Simulation summary

anti-ThCr2Si2-type La₂BiO₂ (+3.38% shear strain between [001] and [100]) was studied in PBEsol, where its density of states within about 0.2 eV of the Fermi level equals 0.157 states/eV per atom, its energy relative to the unstrained cell equals 2.058 meV/atom and its shear stress equals 0.853 GPa.
orthorhombic Ta₃B₄ in Immm was studied in HSE06, where its volume equals 10.3 Å³ per atom. Experimentally, it has a volume of 10.30 Å³/atom (diffraction).
Within PBEsol, monoclinic AlInGaBSbAs₃ in Pm is found to have a formation energy of -0.05 eV per atom.
Within HSE06, rhombohedral SrZnC₂O₆ in R-3 is found to have a theoretical smallest direct gap of 6.728 eV.
RbSiH2 in C2 (-1% biaxial strain in the (100) plane) was studied in HSE03, where its theoretical smallest direct gap equals 2.832 eV.
Within PET-OMat-S (machine-learned potential), tetragonal TiNiAg in I4mm is found to have a bulk modulus of 132 GPa.
triclinic Mn₃HgTe₄ in P1 (-3% uniaxial strain along [010]) was studied in PBEsol, where its theoretical band gap equals 0.88 eV.
Within AM05, rhombohedral LaPO₃ in R3m (remark: doubtful: it includes the strain energy of another functional's geometry) is found to have a formation energy of -2.59 eV per atom.
monoclinic GeTiO₄ in Cc (+1% biaxial strain in the (100) plane) was studied in r2SCAN (remark: doubtful), where its lattice constant a equals 5.599 Å, its lattice constant b equals 9.576 Å and its lattice constant c equals 9.228 Å.
Within r2SCAN+rVV10, orthorhombic FeCo₃Ni₂Zn₂N₂ in Fmmm (remark: doubtful: the cell and its end members may not have kept one structure) is found to have an energy of mixing from Fe2NiZnN and Co2NiZnN in the P4/mmm structure of -8.265 meV/atom.
Within Stillinger-Weber (force field), tetragonal ZnHgSe₂ in P-4m2 is found to have an energy of mixing from ZnSe and HgSe in the F-43m structure of 13.43 meV/atom.
Within LDA, monoclinic Cu₂HgSiSTe₃ in Cm is found to have a volume of 24.6 Å³ per atom.
stannite Ag₂CoSnS₄ (+1.6% biaxial strain in the (100) plane, other dimensions held) was studied in HISS, where its theoretical band gap equals 2.13 eV.
Within HSE06, monoclinic NaAgAlF₆ in C2 is found to have a formation energy of -2.58 eV per atom.
Within GFN1-xTB (tight binding), GaAl3P3As in Pmm2 is found to have a volume of 21.7 Å³ per atom.
Within AM05, ScAgCuIn in F-43m (+2% biaxial strain in the (001) plane) is found to have a volume of 17.5 Å³ per atom.